In the lab, unstrained CaZn2As2 (P-3m1) shows a volume of 21.03 Å³/atom (diffraction). At the DFT (PBEsol) level, CaZn2As2 in P-3m1 (-3% biaxial strain in the (0001) plane) shows a volume per atom of 20 A^3/atom.

According to MACE-MPA-0 (machine-learned potential), Ba3SrZnAu in Pmm2 has a formation energy of -0.3 eV per atom.

According to r2SCAN meta-GGA, Hg4Zn4S7Se in P3m1 has a formation energy of -0.6 eV per atom.

At the DFT (PBEsol) level, Ac4SeS3Te2 in Cm shows a hole eff. mass (directional harmonic avg.) of 0.467 m0, an arithmetic mean of the Voigt and Reuss shear moduli of 21.79 GPa, a modulus of elasticity (Hill average) of 57.43 GPa, a highest zone-center phonon frequency of the computed cell of 254.7 cm^-1, a formation energy referenced to the P-3m1 phases of Ac2S2Te and Ac2Se2Te of 6.024 meV atom⁻¹ and a Poisson's ratio from the Hill-averaged bulk and shear moduli of 0.318.

According to MN15, GeSi3 in P-4m2 has a theoretical bandgap energy of 2.0 eV.

At the r2SCAN meta-GGA level, Sn3Si2 in Imm2 (under uniaxial strain of +1% in the [010] direction, other dimensions fixed) shows a softest optical mode frequency at q = 0 (negative if unstable) of 40.02 cm^-1.

At the r2SCAN meta-GGA level, Y4Hf3ZrP4 in C2/m shows a P-site bond length averaged over the 9 nearest neighbours of 2.890 Å.

At the SevenNet-l3i5+D3(BJ) (machine-learned potential) level, mazorite (Ba3P2O8) (+4.5% [1-100]/[11-20] shear strain) shows an energy difference ΔE with respect to the unstrained lattice of 2.903 meV atom⁻¹ and a shear stress of 1.394 GPa.